PET-OMat-S (machine-learned potential) run on AlAs6Ga2In3 in P3m1, trigonal finished: heat of formation = -0.28 eV/atom
r²SCAN run on AuCd in P63/mmc, hexagonal finished: volume = 22.3 Å³/atom; vs measured: AuCd (Pm-3m): volume 18.30 Å³/atom (diffraction)
HSE06@PBE run on wurtzite TeZn in P63mc, hexagonal, -0.5% biaxial strain in the (0001) plane finished: calculated minimum direct band gap = 1.938 eV; vs measured: TeZn (P63mc): band gap 2.3 eV (nanostructure, micro-photoluminescence of single nanowires at room temperature)
PBE0 run on AlBr4Li in Cmmm, orthorhombic finished: calculated minimum direct band gap = 4.306 eV
PBEsol run on tetragonal BaO3Ti finished: CBM effective mass = 0.63 m_0; vs measured: electron mass 6.5 m_e (n-type)
MACE-MPA-0 (machine-learned potential) run on O4TaV in Cmmm, orthorhombic, at 10 GPa finished: volume = 11.0 Å³/atom
r²SCAN run on PtSbSr in P-6m2, hexagonal (remark: without LO-TO splitting) finished: ω_max(Γ) = 186 cm⁻¹
PET-MAD-S 1.6 (machine-learned potential) run on ordered Mo0.5W0.5B4 in C2/m, monoclinic, +2.4% uniaxial strain along [001], other dimensions held finished: ΔE vs. the undeformed cell = 11.58 meV per atom, longitudinal stress in uniaxial tension (+) or compression (−) = 17.36 GPa
PET-OMat-S (machine-learned potential) run on phenacite-type Ge3N4, +1% biaxial strain in the (0001) plane finished: volume = 12.9 Å³/atom
HSEsol run on GeSb2Se4, sheet finished: calculated band gap = 0.22 eV
PBE run on HgIPZn in P3m1, trigonal (remark: doubtful: the gap is so narrow that the bands may be crossed or inverted) finished: calculated band gap = 0.11 eV
PBE run on BGa3N6Sc2 in Cm, monoclinic finished: mean Ga-site bond distance (CN = 4) = 1.986 Å
PBE run on AgAuIn2Ni2 in P-6m2, hexagonal finished: D_calc = 10.53 g/cc, mean distance to the closest neighbouring atom = 2.686 Å, a-axis length = 4.594 Å, unit-cell parameter c = 5.625 Å, mean Ni-site bond distance (CN = 14) = 2.975 Å
rSCAN run on ScTaV4 in F-43m, cubic finished: density of states N(E) averaged over approximately EF ± 0.2 eV = 2.279 states/eV per atom
BLYP run on MoPtS4, two-dimensional crystal finished: density of states N(E) averaged over approximately EF ± 0.2 eV = 0.794 states/eV per atom
PET-OMat-S (machine-learned potential) run on ordered HgS0.5Se0.5 in P3m1, trigonal, +1% uniaxial strain along [0001] finished: volume = 29.0 Å³/atom
HSE06@PBE run on InSSbTe2, two-dimensional crystal finished: calculated minimum direct band gap = 1.377 eV
PBE+D3(BJ)-ATM run on LiS2Sc in R-3m, rhombohedral, -3% biaxial strain in the (0001) plane finished: wavenumber of the lowest-lying optical phonon at the Brillouin zone centre (negative if imaginary) = 210.0 cm⁻¹
PBE run on rutile GeO2 in P42/mnm, tetragonal, -1% uniaxial strain along [001] finished: CBM effective mass = 0.19 m_0
PBE run on AsGa2N in R3m, rhombohedral finished: D_calc = 5.454 g/cc, mean distance to the closest neighbouring atom = 2.116 Å, a-axis length = 3.631 Å, unit-cell parameter c = 18.27 Å, mean N-site bond distance (CN = 4) = 2.114 Å
PBEsol run on InAlO3 in R32, +2.25% uniaxial strain along [1-100] (remark: doubtful) finished: hole effective mass (harmonic mean over directions) = 1.633 m_0
PBE run on ordered Ga0.5In0.5P0.5Sb0.5 in Pmm2, orthorhombic, -1% biaxial strain in the (001) plane finished: wavenumber of the lowest-lying optical phonon at the Brillouin zone centre (negative if imaginary) = 53.39 cm⁻¹
PBE+U run on AsEuP9 in Cmc21, orthorhombic finished: a-axis length = 6.464 Å, b lattice parameter = 12.69 Å, unit-cell parameter c = 12.01 Å
r²SCAN run on Ge2Si2Ti3V in Pm, monoclinic, -1.2% biaxial strain in the (010) plane finished: density of states N(E) averaged over approximately EF ± 0.2 eV = 0.484 states/eV per atom, ΔE vs. the undeformed cell = 3.678 meV per atom, average in-plane normal stress (+ tensile, − compressive) = -3.271 GPa
vdW-DF-cx run on ordered Cd0.5Hg0.5S0.5Se0.5 in R3m, rhombohedral, -1.5% biaxial strain in the (0001) plane finished: ΔE vs. the undeformed cell = 3.208 meV per atom, average in-plane normal stress (+ tensile, − compressive) = -1.252 GPa
r2SCAN+D3(BJ) run on Cs2SiF6 in Fm-3m, +2% uniaxial strain along [111], other dimensions held finished: ΔE vs. the undeformed cell = 0.716 meV per atom, longitudinal stress in uniaxial tension (+) or compression (−) = 0.589 GPa
LDA run on LaO4Ta in Cmmm, orthorhombic finished: hole effective mass (harmonic mean over directions) = 1.307 m_0
r²SCAN run on Cd3Hg3STe5 in Pmmm, orthorhombic, at 1.5 GPa finished: volume = 26.3 Å³/atom
r²SCAN run on BrK in Pm-3m, cubic finished: volume = 31.4 Å³/atom; vs measured: BrK (Fm-3m): volume 35.94 Å³/atom (diffraction)
PBEsol run on AlC2Zr in P4/mmm, tetragonal finished: C13 = 115.2 GPa, C33 = 331.4 GPa, C44 = 87.55 GPa, Poisson's ratio (Voigt–Reuss–Hill average) = 0.270, aggregate compressional wave velocity VP = 8.160 km s⁻¹, shear sound speed (polycrystalline) = 4.579 km s⁻¹
TPSS run on Sb in Pm-3m, cubic finished: C44 = 8.34 GPa
LDA (VWN) run on CaCu5-type Cu5Sr, -1% biaxial strain in the (0001) plane finished: density of states N(E) averaged over approximately EF ± 0.2 eV = 0.498 states/eV per atom